First-principles data

crystal & space group & theory & polycrystalline longitudinal sound velocity [km/s] & polycrystalline shear wave velocity [km/s] & Debye temperature Θ_D from the average sound velocity [K] & experimental value \\
\hline
As2GeKRb & Ima2, No. 46 & DFT-PBEsol & 3.004 & 1.587 & 167.0 & - \\
dimanganese nitride & Pnnm, No. 58 & DFT-PBEsol & 7.254 & 3.926 & 621.0 & - \\
NiSn2 & Fm-3m, No. 225 & MACE-MPA-0 (machine-learned potential) & 3.723 & 1.783 & 216.5 & - \\
LuSb2Te2Y3 & Cm, No. 8 & DFT-PBEsol & 4.063 & 2.284 & 249.1 & - \\
AgBiCa & F-43m, No. 216 & vdW-DF-cx & 3.454 & 1.816 & 201.5 & AgBiCa (P63mc): Debye temperature = 185 K (single crystal, calorimetric, low-temperature Cp/T fit with T^3 and T^5 terms) \\
Ce3CrN & Pm-3m, No. 221 & MACE-MPA-0 (machine-learned potential) & 3.941 & 2.131 & 248.1 & - \\
Be4CdSe6Zn & P1, No. 1 & HISS & 5.187 & 2.960 & 364.1 & - \\
NbVW2 & F-43m & PET-OMAD-S (machine-learned potential) & 4.767 & 2.205 & 296.7 & - \\